We ran PET-OMat-S (machine-learned potential) on B2 CuTi and found that its volume per atom is 14.6 Å³/atom. When CuTi (P4/mmm) is measured, the volume is 14.08 Å³/atom (diffraction).
We ran r2SCAN meta-GGA on Mn3Cu2Zn3 (space group Immm) and found that its magnetization M is 1.43 Bohr magnetons per atom.
We ran DFT-LDA on CoPtV2Si4 (space group Pm) and found that its E_f is -0.49 eV/atom.
We ran PET-OMat-S (machine-learned potential) on Hf2FeCu3Al2 (space group P3m1) and found that its GH is 59.97 GPa, its E_Hill is 156.3 GPa, its elastic stiffness constant C11 is 215.4 GPa, its elastic stiffness constant C12 is 98.27 GPa, its elastic stiffness constant C13 is 85.43 GPa and its elastic stiffness constant C33 is 223.0 GPa.
We ran r2SCAN meta-GGA on Ba2Na3Se2Te2 (space group I4/mmm) and found that its electronic density of states near the Fermi level (within about 0.2 eV) is 0.647 states/eV per atom.
When Fe13Ge3 (space group Pm-3m) (+1.5% biaxial strain in the (001) plane, other dimensions held) is calculated with r2SCAN meta-GGA (remark: doubtful), the E_strained − E_unstrained is 4.789 meV/atom and the mean biaxial stress (tension positive) is 4.441 GPa.
When Ge3Si4C3 (space group Cm) (+1% biaxial strain in the (100) plane) is calculated with GFN1-xTB (tight binding), the calculated minimum direct energy gap is 0.213 eV.
When V6Cr5Ga (space group Immm) is calculated with r2SCAN meta-GGA, the E_f is -0.02 eV/atom.
When MgPd5Al2 (space group I4/mmm) is calculated with HSE06 hybrid DFT, the electronic density of states near the Fermi level (within about 0.2 eV) is 0.280 states/eV per atom.
When Pt7Ni (space group Fm-3m) is calculated with optB86b-vdW (remark: doubtful: it includes the strain energy of another functional's geometry), the E_f is -0.02 eV/atom.
When PdS2O5 (space group C2/c) (+2.4% biaxial strain in the (010) plane) is calculated with rev-vdW-DF2, the longest S bond length in the first coordination shell is 1.701 angstrom and the ε⊥ (normal to the (010) plane) is -2.702 %.
When Mg2ZnAl2 (space group P2/m) is calculated with GGA-PBEsol, the softest optical mode frequency at q = 0 (negative if unstable) is 66.92 cm^-1.
We ran HSE06 hybrid DFT on MgSn5Te6 (space group C2/m) and found that its calculated minimum direct energy gap is 0.614 eV.
When Nb5MoMn4 (space group P4/mmm) is calculated with PET-OMat-S (machine-learned potential), the softest optical mode frequency at q = 0 (negative if unstable) is 55.04 cm^-1.
When W2MoCo2Si4 (space group P3m1) is calculated with TASK, the calculated Eg is 0.00 eV.
We ran GGA-PBEsol on Ta2TiMo9 (space group Immm) (remark: without LO-TO splitting) and found that its highest-frequency Γ mode without LO–TO splitting is 284 cm^-1.
When Ru5Ni2Ge4 (space group P3m1) is calculated with r2SCAN meta-GGA, the lattice parameter along the a axis is 4.096 angstrom, the c is 10.51 angstrom, the mass per unit volume is 9.925 g/cm^3 and the average distance from each atom to its closest neighbor is 2.478 angstrom.
We ran MGGAC on UCo4Pb (space group F-43m) and found that its electronic density of states near the Fermi level (within about 0.2 eV) is 0.932 states/eV per atom.
When Ta2VRu3 (space group P6_3/mmc) is calculated with AM05 (remark: doubtful: it includes the strain energy of another functional's geometry), the E_f is -0.22 eV/atom.
When Hg4Mg3Se2Te5 (space group R3m) is calculated with GGA-PBEsol, the volume per atom is 32.2 Å³/atom.
We ran PBEsol+DMFT on Ta4Ni (space group I4/m) and found that its largest long-lived d-shell local moment in the paramagnetic state is 0.126 Bohr magnetons, its max. instantaneous d moment is 1.074 Bohr magnetons and its m*/m_band is 1.091.
When Zn7Ni (space group Fm-3m) is calculated with SCAN+rVV10, the electronic density of states near the Fermi level (within about 0.2 eV) is 0.220 states/eV per atom.
We ran r2SCAN+D4 on C8H8N2O2 (space group C2/c) (remark: doubtful) and found that its hole eff. mass (directional harmonic avg.) is 3.526 m_0.
When Ba2YZrO6 (space group C2/m) (+2.25% biaxial strain in the (010) plane) is calculated with r2SCAN meta-GGA, the longest Zr bond length in the first coordination shell is 2.136 angstrom and the ε⊥ (normal to the (010) plane) is -1.740 %.
When Ruddlesden-Popper K3Zn2F7 is calculated with evGW@r2SCAN, the calculated Eg is 9.78 eV.
When InNiGaF6 (space group P312) is calculated with PET-OMat-S (machine-learned potential), the GH is 15.03 GPa, the E_Hill is 39.80 GPa, the Poisson's ratio νH in the Hill approximation is 0.324, the longitudinal wave speed cL in a polycrystal is 3.792 km/s, the transverse sound velocity vt of the polycrystalline aggregate is 1.933 km/s and the elastic-constant Debye temperature TD is 253.9 K.
When Ag2CdSTe (space group P3m1) is calculated with GGA-PBEsol (remark: without LO-TO splitting), the highest-frequency Γ mode without LO–TO splitting is 271 cm^-1.
We ran MS1 on Nb2PtCo3 (space group R-3m) (+2% uniaxial strain along [1-100]) and found that its electronic density of states near the Fermi level (within about 0.2 eV) is 1.214 states/eV per atom.
When Pt3Si (space group C2/m) is calculated with HSE06 hybrid DFT, the volume per atom is 14.7 Å³/atom.
When MgHg2S3 (space group Cc) (+1.2% uniaxial strain along [010]) is calculated with HSE06 hybrid DFT, the calculated Eg is 1.60 eV.
When ordered Si1.5Ge0.5C (space group Cmc2_1) is calculated with HSEsol, the calculated Eg is 1.80 eV.
When GaAl5P4As2 (space group Cm) (+1% biaxial strain in the (001) plane) is calculated with r2SCAN meta-GGA, the lattice parameter along the a axis is 14.66 angstrom, the unit cell dimension b is 3.947 angstrom, the c is 9.261 angstrom, the mass per unit volume is 3.082 g/cm^3, the average distance from each atom to its closest neighbor is 2.390 angstrom and the minimum first-shell distance around P is 2.368 angstrom.